First-principles data

w-BN [P63mc, #186] by DFT (PBEsol) (remark: without LO-TO splitting) -> top optical phonon 1117 cm⁻¹ [expt.: BN (hexagonal, P63/mmc): highest zone-centre phonon = 1370 cm⁻¹ (Lorentz oscillator parameters from literature infrared data)]
CuMgO2 [P4mm, #99], at 4 GPa by rev-vdW-DF2 -> volume 12 Å³ per atom
GePSbZn [Pmm2, #25] by DFT (PBE) -> density of states within about 0.2 eV of the Fermi level 0.178 states/eV per atom, mean Fermi velocity 3.596 10⁵ m/s
Li2Fe3TeO8 [P63mc], +2.25% biaxial strain in the (0001) plane by MACE-MPA-0 (machine-learned potential) -> volume 12 Å³ per atom